crystal & space group & case & experiment & functional & remark & result \\
\hline
SnLi$_2$K$_2$Te$_4$ & No. 42 & +1.2% biaxial strain parallel to (001) & - & r2SCAN & - & lattice constant a 12.52 Å; unit cell dimension b 12.65 Å; lattice parameter c 7.477 Å; theoretical density 4.044 g/cm³; mean distance to the closest neighbouring atom 2.974 Å; shortest Sn–neighbor distance in the first coordination shell 2.770 Å \\
Sr2CuO3 & Immm & +2.4% biaxial strain in the (001) plane, other dimensions held & - & LDA & - & density of states within about 0.2 eV of the Fermi energy 0.119 states/eV per atom \\
strontium hexafluoroplumbate & No. 148 & +4.5% [1$\bar{1}$00]/[11$\bar{2}$0] shear strain & - & r2SCAN & without LO-TO splitting & highest optical phonon frequency at Γ 555 cm-1 \\
InAg$_2$Ti & No. 216 & - & - & r2SCAN & - & mean atomic volume 18.1 Å3/atom \\
Zn$_5$Si & No. 189 & cell parameters taken from Cu$_5$Si & - & HSE06 & doubtful & density of states within about 0.2 eV of the Fermi energy 0.320 states/eV per atom \\
FeV$_2$ & No. 164 & - & - & PBEsol & - & density of states within about 0.2 eV of the Fermi energy 0.594 states/eV per atom; Hill-averaged shear modulus G$_H$ 104.3 GPa; E$_{VRH}$ 273.7 GPa; second-order elastic constant C$_{11}$ 373.1 GPa; second-order elastic constant C$_{12}$ 164.5 GPa; second-order elastic constant C$_{13}$ 190.3 GPa \\
AlGaNAs & No. 156 & - & - & r2SCAN & - & minimum optical phonon frequency ω$_{min}$ at the Γ point (imaginary modes negative) 54.38 cm-1 \\
ZrCuPdAu & Pmmm & - & - & LDA & - & density of states within about 0.2 eV of the Fermi energy 1.088 states/eV per atom; mean Fermi velocity ⟨v$_F$⟩ 2.721 10⁵ m/s \\
sodium lutetium sulfide & No. 166 & -3% biaxial strain parallel to (0001) & unstrained NaLuS2 (R-3m): volume = 21.69 Å³/atom (300 K, diffraction) & rev-vdW-DF2 & - & mean atomic volume 20.6 Å3/atom \\
PbNi$_5$ & No. 155 & cell parameters taken from Pd$_5$Pb & - & AM05 & - & density of states within about 0.2 eV of the Fermi energy 1.871 states/eV per atom; spin polarization near the Fermi level -61.50 %; max. atomic spin moment m$_s$ 0.496 μB \\
baddeleyite-type TaNO & - & +0.8% biaxial strain parallel to (010) & unstrained TaNO (P21/c): volume = 10.76 Å³/atom (diffraction) & r2SCAN & - & mean atomic volume 10.8 Å3/atom \\
Ga$_3$BP$_3$Bi & No. 38 & - & - & rev-vdW-DF2 & - & formation energy from the elements -0.11 eV atom⁻¹ \\
VSrNO$_2$ & No. 46 & - & - & PET-OMAD-S (machine-learned potential) & doubtful: it relaxed to a cell whose proportions differ from the given one's by over 8% & mean atomic volume 11.1 Å3/atom \\
MAX-phase niobium gallium carbide & - & - & - & RPA@r2SCAN & - & formation energy from the elements -0.62 eV atom⁻¹ \\
Cd4SSeTe2 & P3m1, No. 156 & - & - & Stillinger-Weber (force field) & - & second-order elastic constant C$_{44}$ 23.64 GPa; ν$_{VRH}$ 0.278; longitudinal wave speed c$_L$ in a polycrystal 3.799 km/s; polycrystalline transverse sound velocity 2.107 km/s; θ$_D$^el 225.0 K \\
In$_3$AuAs$_2$Te$_2$ & No. 115 & - & - & PET-OMat-S (machine-learned potential) & - & mean atomic volume 32.0 Å3/atom \\
Ga$_2$AlAg$_3$O$_6$ & No. 12 & - & - & HSE06 & - & mean atomic volume 11.7 Å3/atom \\
LaMg$_6$Ca & No. 187 & - & - & PET-OMat-S (machine-learned potential) & - & formation energy from the elements -0.07 eV atom⁻¹ \\
tin sesquisulfide & No. 166 & - & - & LDA & without LO-TO splitting & highest optical phonon frequency at Γ 294 cm-1 \\
MoTi$_2$GeSi$_5$ & No. 5 & - & - & r2SCAN & - & λ$_e$-ph 0.263; electronic MFP λ$_e$ (T = 300 K) 13.49 nm \\
B19 IrW & - & under biaxial strain of +1.6% in the (001) plane, other dimensions fixed & - & HSE06 & - & theoretical band gap 0.00 eV \\
HfSrF$_6$ & No. 225 & - & - & AM05 & - & electron band mass 0.65 m_0 \\
Na2SnTeO6 & R3 & +2% uniaxial strain along [0001], other dimensions held & - & PBEsol & - & minimum optical phonon frequency ω$_{min}$ at the Γ point (imaginary modes negative) 134.3 cm-1; direction-averaged optical dielectric constant 3.317; static refractive index n(0) averaged over directions 1.821; birefringence n$_∥$ − n$_⊥$ relative to the optic axis -0.230 \\
In2C3N6 & R32 & - & - & PET-MAD-S 1.6 (machine-learned potential) & - & formation energy from the elements -0.02 eV atom⁻¹ \\